Mn$_5$Sn$_3$ (No. 193) was studied in AM05, where its density of states within about 0.4 eV of the Fermi level equals 0.703 states/eV per atom, its spin polarisation near the Fermi level equals -39.97 % and its largest spin moment on one atom equals 3.362 μB.

Ba2LaNi3O7 (Pmmm) was studied in PBE, where its density of states within about 0.4 eV of the Fermi level equals 0.636 states/eV per atom, its spin polarisation near the Fermi level equals -41.10 % and its largest spin moment on one atom equals 0.628 μB.

W$_2$Mo$_2$Ge$_3$Si$_5$ (No. 6) was studied in MS2, where its density of states within about 0.4 eV of the Fermi level equals 0.142 states/eV per atom.

Within LDA, Hf$_4$S$_5$SeTe$_2$ (No. 156) (P = 2 GPa) is found to have a density of states within about 0.4 eV of the Fermi level of 0.459 states/eV per atom.

Within PBE+D3(BJ), Hf$_2$ZrNbTe$_8$ (No. 164) is found to have a density of states within about 0.4 eV of the Fermi level of 0.420 states/eV per atom.

Ti$_8$Al$_4$CN$_3$ (No. 10) (+3% biaxial strain parallel to (001)) was studied in r2SCAN (remark: doubtful: the average over energy may be far from the value at the Fermi level itself, and can even change the other way), where its density of states within about 0.4 eV of the Fermi level equals 0.437 states/eV per atom.

Within PBEsol, CoGe$_2$ (No. 64) (+1% uniaxial deformation along [010]) is found to have a density of states within about 0.4 eV of the Fermi level of 0.413 states/eV per atom, an energy relative to the unstrained cell of 0.842 meV/atom and a uniaxial stress, positive in tension of 2.057 GPa.

Within PW91, Y$_3$Ni$_6$Si$_2$ (No. 229) (remark: doubtful: the average over energy may be far from the value at the Fermi level itself, and can even change the other way) is found to have a density of states within about 0.4 eV of the Fermi level of 0.766 states/eV per atom.

Hf$_2$S$_2$SeTe (No. 6) (-1.5% uniaxial deformation along [010]) was studied in PBE+D3(BJ) (remark: doubtful: the average over energy may be far from the value at the Fermi level itself, and can even change the other way), where its density of states within about 0.4 eV of the Fermi level equals 0.333 states/eV per atom.

hexagonal Sn₆Mn₆Y (P6/mmm, No. 191) was studied in PBE, where its density of states within about 0.4 eV of the Fermi level equals 0.588 states/eV per atom, its spin polarisation near the Fermi level equals -17.28 % and its largest spin moment on one atom equals 2.353 μB. Experimentally, Sn6Mn6Y (P6/mmm) has an ordered moment of 1.95 μB (single crystal, for Mn, 1.5 K, single-crystal neutron diffraction).

Within PBE+D3(BJ), NbMo$_3$S$_8$ (No. 44) (-1.6% uniaxial deformation along [100]) (remark: doubtful) is found to have a density of states within about 0.4 eV of the Fermi level of 0.243 states/eV per atom.

Within PBE, MnCoNi2 (Pmmm) (-4.5% uniaxial strain along [001], other dimensions held) is found to have a density of states within about 0.4 eV of the Fermi level of 1.264 states/eV per atom, a largest spin moment on one atom of 2.924 μB and a uniaxial stress, positive in tension of -17.82 GPa.

Within optB88-vdW, NbMoS3Se (P3m1) (at 3 GPa) is found to have a density of states within about 0.4 eV of the Fermi level of 0.366 states/eV per atom.

HfTaMoC$_3$ (No. 164) (P-3m1 ordering, 0% unlike pairs) was studied in r2SCAN, where its density of states within about 0.4 eV of the Fermi level equals 0.336 states/eV per atom and its energy relative to the P3m1 order equals 16.13 meV/atom.

TaWMo2Si8 (Pmmm) (+1.5% biaxial strain in the (100) plane, other dimensions held) was studied in r2SCAN, where its density of states within about 0.4 eV of the Fermi level equals 0.205 states/eV per atom, its energy relative to the unstrained cell equals 9.674 meV/atom and its mean in-plane stress, positive in tension equals 7.427 GPa.

Within LDA, TiVSi$_4$ (No. 13) (-2% uniaxial deformation along [100]) is found to have a density of states within about 0.4 eV of the Fermi level of 0.366 states/eV per atom, an energy relative to the unstrained cell of 4.273 meV/atom and a uniaxial stress, positive in tension of -5.279 GPa.

Mn$_2$Rh$_2$SbPb$_3$ (No. 6) was studied in vdW-DF2, where its density of states within about 0.4 eV of the Fermi level equals 0.577 states/eV per atom and its largest spin moment on one atom equals 3.525 μB.

Within PBE, Ta$_3$C$_2$Si (No. 194) (-0.5% biaxial strain parallel to (0001)) is found to have a density of states within about 0.4 eV of the Fermi level of 0.442 states/eV per atom.

TaCuAl10 (R-3) (+2% uniaxial strain along [0001]) was studied in PBEsol, where its density of states within about 0.4 eV of the Fermi level equals 0.445 states/eV per atom, its energy relative to the unstrained cell equals 2.328 meV/atom and its uniaxial stress, positive in tension equals 2.256 GPa.

FeAl$_2$O$_4$ spinel (+2.25% biaxial strain parallel to (001)) was studied in PBEsol (remark: doubtful: the average over energy may be far from the value at the Fermi level itself, and can even change the other way), where its density of states within about 0.4 eV of the Fermi level equals 0.394 states/eV per atom.

Within PBEsol, Ag5CuSn2 (Pm) is found to have a density of states within about 0.4 eV of the Fermi level of 0.263 states/eV per atom.

Nb$_3$Te$_4$ (No. 176) was studied in r2SCAN, where its density of states within about 0.4 eV of the Fermi level equals 0.417 states/eV per atom, its shear modulus (Hill average) equals 38.26 GPa, its Young's modulus (Hill average) equals 95.05 GPa, its elastic constant C11 equals 91.12 GPa, its elastic constant C12 equals 32.06 GPa and its elastic constant C13 equals 47.89 GPa.

Si$_3$Sb$_4$ (No. 173) was studied in PBEsol, where its density of states within about 0.4 eV of the Fermi level equals 0.197 states/eV per atom and its energy relative to the P63/m structure equals -26.12 meV/atom.

Within PBE, HgBa2Ca2Cu3O8 (P4/mmm) (remark: doubtful: the average over energy may be far from the value at the Fermi level itself, and can even change the other way) is found to have a density of states within about 0.4 eV of the Fermi level of 0.150 states/eV per atom.

Within PBE, Cu$_6$PbO$_5$ (No. 107) (remark: doubtful) is found to have a density of states within about 0.4 eV of the Fermi level of 0.616 states/eV per atom.

Ti3MoSi8 (C222) (-1% biaxial strain in the (001) plane) was studied in PBE, where its density of states within about 0.4 eV of the Fermi level equals 0.321 states/eV per atom.

CuNiO$_2$ (No. 47) was studied in LDA, where its density of states within about 0.4 eV of the Fermi level equals 0.618 states/eV per atom and its largest spin moment on one atom equals 1.239 μB.

Within rVV10+SOC, In$_2$Al$_4$N$_3$Sb$_3$ (No. 156) (P = 4 GPa) is found to have a density of states within about 0.4 eV of the Fermi level of 0.283 states/eV per atom.

La$_2$Ag$_3$Au$_3$Al$_4$ (No. 38) was studied in vdW-DF-C09, where its density of states within about 0.4 eV of the Fermi level equals 0.425 states/eV per atom.

Sb2TaOsO8 (I-4) was studied in AM05, where its density of states within about 0.4 eV of the Fermi level equals 0.253 states/eV per atom, its spin polarisation near the Fermi level equals -17.76 % and its largest spin moment on one atom equals 0.423 μB.

WHf$_2$SiO$_8$ (No. 156) (P = 2 GPa) was studied in PBEsol, where its density of states within about 0.4 eV of the Fermi level equals 0.369 states/eV per atom.

Within rev-vdW-DF2, MgCu$_2$O$_3$ (No. 99) (remark: doubtful) is found to have a density of states within about 0.4 eV of the Fermi level of 0.310 states/eV per atom.